First-principles data

Ti2NbCN2 (#156) was studied in MACE-MPA-0 (machine-learned potential), where its formation energy equals -1.30 eV per atom.

When unstrained CoPb2TeO6 (Fm-3m) is measured, the volume is 12.82 Å³/atom (diffraction). cubic CoPb2TeO6 (+1% (001) biaxial strain) was studied in PET-OMat-S (machine-learned potential) (remark: not the ground state), where its V/N equals 13.4 A^3/atom.

Ga4Al3As7 (#160) was studied in DFT (LDA), where its hole effective mass m_h* harmonically averaged over directions equals 0.140 m_e.

Within r2SCAN+rVV10, Sr2MnFeO6 (#123) (remark: doubtful: it includes the strain energy of another functional's geometry) is found to have a formation energy of -2.51 eV per atom.

In experiments on ZnSe (cubic, F-43m), the electronic permittivity is 5.9. 2H-ZnSe was studied in DFT-PBEsol (remark: doubtful), where its orientationally averaged electronic relative permittivity ε_r,∞ equals 7.243.

Within DFT-PBEsol, TiTaCN (#123) is found to have a V/N of 10.2 A^3/atom.

Within PBE+D3(BJ), TaPI (#187) (shear strain of +1.5% between the [11-20] and [1-100] directions) is found to have a DOS near E_F (about ±0.4 eV) of 0.582 states/eV per atom, a ΔE vs. the undeformed cell of 0.770 meV/atom and a shear stress τ of 0.747 GPa.

Within Vashishta (force field), beta-cristobalite SiO2 (#122) (+1.5% (001) biaxial strain) is found to have a ΔE vs. the undeformed cell of 0.809 meV/atom and a ⟨σ_∥⟩ (tension positive) of 0.590 GPa.

WSiC2 (R3m) was studied in PET-OMAD-S (machine-learned potential) (remark: without LO-TO splitting), where its maximum zone-center phonon frequency (no LO-TO splitting) equals 770 cm⁻¹.

An atomically thin sheet of AuBr was studied in DFT-r2SCAN, where its IP equals 5.56 eV.

Within DFT-PBEsol, ScYAl2O6 (#155) (external pressure of 3 GPa) is found to have a calculated energy gap of 4.09 eV.

GaInPAs (R3m) was studied in DFT-r2SCAN, where its formation energy equals -0.37 eV per atom.